{"compound": "Co8Ti3W", "space_group": "R3m", "method": "SevenNet-l3i5 (machine-learned potential)", "elastic tensor component C44 [GPa]": 69.85, "Poisson's ratio (Voigt–Reuss–Hill average)": 0.329, "vL (polycrystal) [km/s]": 5.705, "polycrystalline shear wave velocity [km/s]": 2.878, "θD^el [K]": 417.6}
{"compound": "AsIn2Sb", "space_group": "P-4m2", "method": "GGA-PBE", "remark": "doubtful", "elastic tensor component C44 [GPa]": 27.71, "Poisson's ratio (Voigt–Reuss–Hill average)": 0.289, "hardness (Vickers, empirical estimate) [GPa]": 3.190, "vL (polycrystal) [km/s]": 3.624, "polycrystalline shear wave velocity [km/s]": 1.975, "θD^el [K]": 205.1}
{"compound": "GeMoSi5W2", "space_group": "I4mm", "method": "PET-MAD-S 1.6 (machine-learned potential)", "elastic tensor component C44 [GPa]": 180.5, "Poisson's ratio (Voigt–Reuss–Hill average)": 0.162, "vL (polycrystal) [km/s]": 6.739, "polycrystalline shear wave velocity [km/s]": 4.279, "θD^el [K]": 587.0}
{"compound": "N5Sc3Y2", "space_group": "R-3m", "method": "PET-OMat-S (machine-learned potential)", "elastic tensor component C44 [GPa]": 128.4, "Poisson's ratio (Voigt–Reuss–Hill average)": 0.200, "vL (polycrystal) [km/s]": 8.353, "polycrystalline shear wave velocity [km/s]": 5.114, "θD^el [K]": 718.7}
{"compound": "CoGe4Ni", "space_group": "R-3m", "method": "PET-OMat-S (machine-learned potential)", "elastic tensor component C44 [GPa]": 36.74, "Poisson's ratio (Voigt–Reuss–Hill average)": 0.377, "vL (polycrystal) [km/s]": 4.755, "polycrystalline shear wave velocity [km/s]": 2.114, "θD^el [K]": 286.3}
{"compound": "AgCl2Cu", "space_group": "R3m", "method": "PET-OMAD-S (machine-learned potential)", "elastic tensor component C44 [GPa]": 5.71}
{"compound": "NbZrTiO6", "space_group": "P3m1", "method": "SevenNet-0 (machine-learned potential)", "elastic tensor component C44 [GPa]": 120.0, "Poisson's ratio (Voigt–Reuss–Hill average)": 0.324, "vL (polycrystal) [km/s]": 7.490, "polycrystalline shear wave velocity [km/s]": 3.825, "θD^el [K]": 583.0}
{"compound": "Sc3In2N5", "space_group": "R-3m", "method": "PET-OMAD-S+D3(BJ) (machine-learned potential)", "elastic tensor component C44 [GPa]": 117.1}
{"compound": "AgAl5Cu", "space_group": "P-6m2", "method": "SevenNet-0 (machine-learned potential)", "elastic tensor component C44 [GPa]": 21.76, "Poisson's ratio (Voigt–Reuss–Hill average)": 0.389, "vL (polycrystal) [km/s]": 5.058, "polycrystalline shear wave velocity [km/s]": 2.158, "θD^el [K]": 288.4}
{"compound": "As2Ga2InP", "space_group": "I-4m2", "method": "GFN1-xTB (tight binding)", "elastic tensor component C44 [GPa]": 30.50}
{"compound": "AsCaMn2P", "space_group": "P3m1", "method": "MACE-MPA-0 (machine-learned potential)", "elastic tensor component C44 [GPa]": 50.85}
{"compound": "Br2ClTl3", "space_group": "P-6m2", "method": "PET-MAD-S 1.6 (machine-learned potential)", "elastic tensor component C44 [GPa]": 11.60, "Poisson's ratio (Voigt–Reuss–Hill average)": 0.334, "vL (polycrystal) [km/s]": 2.126, "polycrystalline shear wave velocity [km/s]": 1.061, "θD^el [K]": 107.4}
{"compound": "Ge3Pt5Si2Ti5", "space_group": "R3m", "method": "SevenNet-0 (machine-learned potential)", "elastic tensor component C44 [GPa]": 18.45}
{"compound": "HfMoN2", "space_group": "P-6m2", "method": "PET-MAD-S 1.6 (machine-learned potential)", "elastic tensor component C44 [GPa]": 150.4, "Poisson's ratio (Voigt–Reuss–Hill average)": 0.230, "vL (polycrystal) [km/s]": 6.131, "polycrystalline shear wave velocity [km/s]": 3.629, "θD^el [K]": 544.8}
{"compound": "rutile SnO2", "space_group": "P42/mnm", "system": "started as Pnnm", "method": "MACE-MPA-0 (machine-learned potential)", "elastic tensor component C44 [GPa]": 86.02, "ΔE relative to the rutile structure [meV atom⁻¹]": 0.000, "experiment": "C44 = 103.7 GPa (single crystal)"}
{"compound": "Ge4S7Se", "space_group": "R3m", "method": "GGA-PBE", "elastic tensor component C44 [GPa]": 27.22, "Poisson's ratio (Voigt–Reuss–Hill average)": 0.243, "vL (polycrystal) [km/s]": 4.747, "polycrystalline shear wave velocity [km/s]": 2.765, "θD^el [K]": 332.9}
{"compound": "C2SiTi", "space_group": "P3m1", "method": "MACE-MPA-0 (machine-learned potential)", "elastic tensor component C44 [GPa]": 50.63}
{"compound": "Mg2Pt", "space_group": "Fm-3m", "method": "GGA-PBE", "elastic tensor component C44 [GPa]": 23.03}
{"compound": "Na2TaNbO6", "space_group": "P4/mmm", "method": "SevenNet-0 (machine-learned potential)", "elastic tensor component C44 [GPa]": 67.50, "Poisson's ratio (Voigt–Reuss–Hill average)": 0.279, "vL (polycrystal) [km/s]": 7.645, "polycrystalline shear wave velocity [km/s]": 4.234, "θD^el [K]": 601.1}
{"compound": "AsCl2KTi", "space_group": "P-6m2", "method": "PET-OMat-S (machine-learned potential)", "elastic tensor component C44 [GPa]": 16.52}
{"compound": "Fe9Pd2Pt", "space_group": "P4/mmm", "method": "MACE-MPA-0 (machine-learned potential)", "elastic tensor component C44 [GPa]": 82.76, "Poisson's ratio (Voigt–Reuss–Hill average)": 0.370}
{"compound": "Hf2MoSi6", "space_group": "I4/mmm", "method": "MACE-MPA-0 (machine-learned potential)", "elastic tensor component C44 [GPa]": 100.7, "Poisson's ratio (Voigt–Reuss–Hill average)": 0.256, "vL (polycrystal) [km/s]": 5.949, "polycrystalline shear wave velocity [km/s]": 3.408, "θD^el [K]": 458.0}
{"compound": "AlSb2Sc", "space_group": "P4/mmm", "method": "SevenNet-l3i5 (machine-learned potential)", "elastic tensor component C44 [GPa]": 5.60, "Poisson's ratio (Voigt–Reuss–Hill average)": 0.361, "vL (polycrystal) [km/s]": 3.811, "polycrystalline shear wave velocity [km/s]": 1.778, "θD^el [K]": 203.2}
{"compound": "lead metaantimonate", "space_group": "R3", "method": "SevenNet-l3i5 (machine-learned potential)", "elastic tensor component C44 [GPa]": 28.25, "Poisson's ratio (Voigt–Reuss–Hill average)": 0.285, "vL (polycrystal) [km/s]": 2.994, "polycrystalline shear wave velocity [km/s]": 1.642, "θD^el [K]": 219.8}
{"compound": "CuTi", "space_group": "R-3m", "method": "PET-OMAD-S (machine-learned potential)", "elastic tensor component C44 [GPa]": 47.42, "Poisson's ratio (Voigt–Reuss–Hill average)": 0.381, "vL (polycrystal) [km/s]": 4.796, "polycrystalline shear wave velocity [km/s]": 2.105, "θD^el [K]": 295.2, "experiment": "Cu0.5Ti0.5 (alloy, amorphous): Debye temperature = 326 K (calorimetric, melt-spun ribbon, from low-temperature T^3 term, pulse calorimetry); CuTi (amorphous): Poisson's ratio = 0.36 (293 K)"}
{"compound": "gallium nitride", "method": "PET-MAD-S 1.6+D3(BJ) (machine-learned potential)", "elastic tensor component C44 [GPa]": 94.13, "Poisson's ratio (Voigt–Reuss–Hill average)": 0.260, "hardness (Vickers, empirical estimate) [GPa]": 16.69, "vL (polycrystal) [km/s]": 7.427, "polycrystalline shear wave velocity [km/s]": 4.232, "θD^el [K]": 624.7, "experiment": "C44 = 101 GPa (wurtzite), Poisson's ratio = 0.18 (single crystal, 298 K), Vickers hardness = 12 GPa, longitudinal speed of sound = 7.8 km/s (from the single-crystal elastic constants), transverse speed of sound = 4.444 km/s (single crystal, average of measured single-crystal elastic constants), Debye temperature = 600 K (wurtzite)"}
{"compound": "L12 TiZn3", "method": "optB88-vdW", "elastic tensor component C44 [GPa]": 68.34, "Poisson's ratio (Voigt–Reuss–Hill average)": 0.310, "vL (polycrystal) [km/s]": 4.812, "polycrystalline shear wave velocity [km/s]": 2.525, "θD^el [K]": 339.3}
{"compound": "Al2GaO6Sc", "space_group": "R3", "method": "MACE-MPA-0+D3(BJ) (machine-learned potential)", "elastic tensor component C44 [GPa]": 97.82, "Poisson's ratio (Voigt–Reuss–Hill average)": 0.287, "vL (polycrystal) [km/s]": 8.708, "polycrystalline shear wave velocity [km/s]": 4.761, "θD^el [K]": 743.2}
{"compound": "TiTaCN", "space_group": "P4/mmm", "method": "MACE-MPA-0 (machine-learned potential)", "elastic tensor component C44 [GPa]": 140.1, "Poisson's ratio (Voigt–Reuss–Hill average)": 0.259, "vL (polycrystal) [km/s]": 7.300, "polycrystalline shear wave velocity [km/s]": 4.164, "θD^el [K]": 632.5}
{"compound": "lutetium oxide", "space_group": "R-3", "method": "GGA-PBE", "elastic tensor component C44 [GPa]": 57.74, "Poisson's ratio (Voigt–Reuss–Hill average)": 0.258, "vL (polycrystal) [km/s]": 4.900, "polycrystalline shear wave velocity [km/s]": 2.799, "θD^el [K]": 377.2, "experiment": "Lu2O3 (Ia-3): Poisson's ratio = 0.287 (293 K); Lu2O3 (Mn2O3 type, Ia-3): longitudinal speed of sound = 5.073 km/s (polycrystal, 293 K, 96% dense, resonance), transverse speed of sound = 2.772 km/s (polycrystal, 293 K, 96% dense, resonance), Debye temperature = 376.1 K (polycrystal, 293 K, from elastic constants, 96% dense)"}
{"compound": "PtSSe", "space_group": "P3m1", "method": "PBE+D3(BJ)", "elastic tensor component C44 [GPa]": 18.60}
{"compound": "cesium sulfide", "space_group": "P63/mmc", "method": "PET-MAD-S 1.6 (machine-learned potential)", "elastic tensor component C44 [GPa]": 10.70}